First-principles data

At the Stillinger-Weber (force field) level, 8H-zinc monosulfide shows an average volume per atom of 19.7 Å^3/atom. Measurements on it find a volume of 19.71 Å³/atom (8-layer polytype, diffraction). At the PBEsol level, trigonal Ga2AlSbAs2 (P3m1) shows a bulk modulus B_0 of 61 GPa. According to PBE, Na6SnWO8 (P2) (remark: doubtful: it includes the strain energy of another functional's geometry) has a formation energy from the elements of -1.85 eV atom⁻¹. At the PBE+D3(BJ) level, rhombohedral ordered WSe0.25S1.75 (R3m) (-0.5% (0001) biaxial strain) shows a strain energy of 0.809 meV/atom and an average in-plane stress (σ_xx + σ_yy)/2 (tensile > 0) of -1.477 GPa. According to PET-OMat-S (machine-learned potential), monoclinic iron cobalt nickel boride (FeCo2NiB4) (Pm) has a bulk modulus B_0 of 282 GPa. At the PET-OMat-S (machine-learned potential) level, tetragonal strontium hafnium niobium oxide (Sr2HfNbO6) (I4/m) (-0.75% (100) biaxial strain) shows a strain energy of 1.427 meV/atom and an average in-plane stress (σ_xx + σ_yy)/2 (tensile > 0) of -2.202 GPa. At the rev-vdW-DF2 level, PdAs2S6 (C2/m) (on the lattice of PdSb2S6) shows a near-Fermi-level density of states (DOS, window half-width ≈ 0.2 eV) of 0.393 states/eV per atom. At the PBEsol level, monoclinic titanium nickel silicide (Ti3NiSi4) (Pm) shows a density of 4.744 g/cm3, a mean nearest-neighbor separation of 2.433 Å, an a-axis length of 4.950 Å, a unit cell dimension b of 3.893 Å, a lattice parameter c of 5.875 Å and an angle between the a and c axes of the conventional cell of 103.4 °.